Computed values

compound	symmetry	system	method	remark	result	experiment
Sc$_{3}$Cu$_{2}$Zn	No. 123	-	LAK	-	density of states N(E) averaged over approximately E$_{F}$ ± 0.2 eV 0.588 states/eV per atom	-
Zn$_{2}$InAl$_{2}$	No. 139	-	DFT-PBEsol	-	bulk modulus 67 GPa	-
Al$_{4}$PAs$_{2}$Sb	No. 121	+2% uniaxial strain parallel to [100]	DFT-HSE06	-	calculated minimum direct band gap 1.754 eV; elastic strain energy 2.314 meV atom⁻¹; uniaxial stress (+ tensile, − compressive) 1.637 GPa	-
MgSiS$_{3}$	No. 148	-	G0W0+BSE	-	refractive index at 589 nm including excitonic effects 2.667	-
ordered In$_{0.25}$Al$_{0.75}$N	No. 38	-0.8% uniaxial strain parallel to [100]	DFT-HSE06	-	calculated minimum direct band gap 3.150 eV	-
RbNaMgO$_{2}$	No. 15	external pressure of 5 GPa	DFT-r2SCAN	-	longest center-to-vertex distance in the Mg coordination polyhedron 1.981 Å; ΔV/V$_{0}$ -7.073 %	-
rock-salt SrS	-	-	vdW-DF3-opt1	-	atomic volume 26.6 Å3/atom	volume 27.14 Å³/atom (diffraction)
Sc2YAlO6	R-3	-	DFT-PBEsol	without LO-TO splitting	highest phonon wavenumber at q = 0 (without LO–TO splitting) 648 cm^-1	-
Li$_{3}$Co$_{4}$Ni$_{2}$Ge$_{3}$	No. 44	-	HISS	-	atomic volume 10.4 Å3/atom	-
BaPdTe	No. 216	keeping the CaPdTe lattice	DFT-HSE06	-	calculated minimum direct band gap 2.037 eV	-
ZrTa$_{2}$Al$_{4}$	No. 139	-	DFT-PBEsol	without LO-TO splitting	highest phonon wavenumber at q = 0 (without LO–TO splitting) 428 cm^-1	-
SrGaScS$_{4}$	No. 125	-	DFT-PBEsol	doubtful	m$_{h}$* (harmonic average over directions) 1.533 mₑ	-